Computed values

Compound	Symmetry	Functional	ΔEf [eV/atom]	measured
ordered Hf0.4Zr0.6Ge	I4/mmm	r²SCAN	-0.8	-
MAX-phase Ti2GaC	-	r²SCAN	-0.9	-
Mn2SnN3	Cmc21	r²SCAN	-0.2	-
KCo4Ga6	Cmmm	r²SCAN	-0.1	-
KO2	Immm	r²SCAN	-0.9	KO2 (I4/mmm): formation enthalpy -285 kJ/mol (298 K)
lithium iron dioxide (LiFeO2)	Fd-3m	r2SCAN+U	-1.9	LiFeO2 (alloy, Fm-3m): formation enthalpy -750.7 kJ/mol (solution calorimetry)
Au2Ti4N3	P-3m1	GGA-PBEsol	-1.4	-
MgAuCd	F-43m	GGA-PBEsol	-0.3	-
ZnAl2S4	Fd-3m	HSEsol	-1.2	-
ordered Ga0.5Al0.5N	I-42d	r²SCAN	-1.1	-
Mn3Al2Si4	C2	r²SCAN	-0.2	-
ThOs2Si	Cmcm	r2SCAN+rVV10	-0.6	-
Sc19Ti13N32	R32	r²SCAN	-2.1	-
Sn2WO5	P21/c	r2SCAN+rVV10	-1.9	-
BiScO4	P2/c	r²SCAN	-2.1	-
silver antimony ditelluride (AgSbTe2)	R3m	r2SCAN+rVV10	0.0	AgSbTe2 (Fm-3m): formation enthalpy -44.5 kJ/mol (298 K, EMF)